Simulation summary

(112̄0)-oriented AgAl surface (P6̄m2, #187), film 5.8 angstroms in thickness by SevenNet-l3i5 (machine-learned potential) => surface energy 0.91 J/m²
(1 1 1)-oriented γ′-trinickel aluminide surface (Pm3̄m, #221), film 4.1 angstroms in thickness by r²SCAN => net magnetic moment 0.33 μB per atom
GePt₂Si (Pmc2₁, #26) by GGA-PBEsol (remark: doubtful: it includes the strain energy of another functional's geometry) => formation energy -0.57 eV per atom
BiSb3Te6 (Pm) by PET-MAD-S 1.6+D3(BJ) (machine-learned potential) => volume 33.4 Å³ per atom
Ca2OsH6 (Fm-3m), (111) surface, 4.1 Å film by GGA-PBE => electron affinity 1.17 eV
(112̄0)-oriented AlInPSb surface (R3m, #160), film 10.7 angstroms in thickness by GGA-PBEsol => calculated band gap 0.70 eV
cadmium orthosilicate (Pbam, #55) by SevenNet-l3i5 (machine-learned potential) => volume 11.3 Å³ per atom
MoSSe₃W (Pmn2₁, #31), freestanding sheet, thickness of 2 layers by PBE+D3(BJ) (remark: doubtful) => ionization potential 4.74 eV
1T-HfSe2 (P-3m1), sheet, 3 layers by PBE+D3(BJ) => cleavage energy 0.46 J/m²
FeRu₂Si (Fm3̄m, #225) by PET-OMat-S (machine-learned potential) => volume 12.9 Å³ per atom
Hf₃S₄Se₂ (Cm, #8), freestanding sheet, thickness of 2 layers by HSE06@PBE => calculated smallest direct gap 1.808 eV
In6Te3SeS2, sheet by PBE0@PBE (remark: doubtful) => electron affinity 3.63 eV
(1 0 0)-oriented CMo₂NTi₂ surface (I4̄m2, #119), film 8.4 angstroms in thickness by r2SCAN+rVV10 (remark: doubtful: it includes the strain energy of another functional's geometry) => surface energy 2.26 J/m²
C₃PbSn₂ (P3m1, #156), In-for-Sn substitution (site 2 of 2), 1 in every 8 substituted by GGA-PBEsol (remark: doubtful) => net spin moment of the cell 0.191 μB, largest spin moment on one atom 0.010 μB
NbS₂Se₂Sn (P3m1, #156), neutral S-on-Sn antisite, relative to the pure elements, supercell of 24 atoms by MACE-MPA-0 (machine-learned potential) (remark: doubtful: it includes the strain energy of another functional's geometry) => formation energy 2.26 eV
monoclinic CoGe (C2/m), (100) surface, 5.8 Å film by GGA-PBE => mean distance to the nearest neighbour 2.368 Å, distance between the film's outermost nuclei 4.398 Å, shortest distance between two atoms 2.309 Å
(1 1 1)-oriented cobalt surface (Fm3̄m, #225), film 4.0 angstroms in thickness by GGA-PBEsol => density of states within about 0.2 eV of the Fermi level 0.773 states/eV per atom, spin polarisation near the Fermi level -58.21 %, largest spin moment on one atom 1.662 μB
3R-WS2 (R3m) by DFT-LDA => volume 17.1 Å³ per atom [experiment: volume 17.74 Å³/atom (diffraction)]
stishovite (silica), (0 0 1) slab, film 8.1 angstroms in thickness by r²SCAN => electron affinity 3.72 eV [experiment: SiO2 (phase not stated): electron affinity 0.9 eV]
MoN₂W (Pmc2₁, #26), Sb-for-Mo substitution, 1 in every 8 substituted by GGA-PBEsol => substitution energy 5.18 eV
(1 1 0)-oriented C₂HfTi surface (P4/mmm, #123), film 6.7 angstroms in thickness by GGA-PBE => density of states within about 0.2 eV of the Fermi level 0.201 states/eV per atom
MoSe₄Ta (C2/m, #12), freestanding sheet, thickness of 2 layers by DFT-LDA => density of states within about 0.2 eV of the Fermi level 0.595 states/eV per atom
(1 1 0)-oriented tin diselenide surface (I4̄2d, #122), film 8.2 angstroms in thickness by PW91 => ionization potential 5.85 eV
NbPS (Immm), (001) surface, 6.0 Å film by r²SCAN => density of states within about 0.2 eV of the Fermi level 0.343 states/eV per atom